DFT results

1. Cd1 Mn1 Se2 (R-3m), -1.5% uniaxial strain along [0001]: MACE-MPA-0 (machine-learned potential) E_strained − E_unstrained 1.019 meV/atom, tension-positive uniaxial stress -0.971 GPa
2. ordered InP0.5As0.5 (P-4m2), +1.5% biaxial strain in the (001) plane: LDA lowest zone-center optical phonon frequency (negative if imaginary) 57.88 cm^-1
3. Mg3Zn2O5 (R-3m): LDA harmonic average of the effective mass of holes over crystal directions 1.176 m_e
4. Ge1 Mn1 O4 (Cmmm): mBJ (remark: not the ground state) harmonic average of the effective mass of holes over crystal directions 1.952 m_e, maximum spin magnetic moment on a single atom 2.578 μ_B
5. ordered MgS0.5Se0.5 (R-3m): PBEsol volume per atom 18.8 Å3/atom
6. ordered Sn0.5Ge0.5Te (P4/mmm): vdW-DF2 volume per atom 34.8 Å3/atom
7. Ho4MnS7 (Cm): PBE lattice parameter a 12.48 angstrom, cell length b 3.787 angstrom, unit-cell edge length c 11.41 angstrom, angle between the a and c axes of the conventional cell 105.0 degrees
8. PbSnO3 (lead metastannate) (P4mm): LDA computed min. direct gap 1.885 eV; vs expt.: PbSnO3 (Fd-3m): band gap 2.8 eV (powder, UV-vis diffuse reflectance)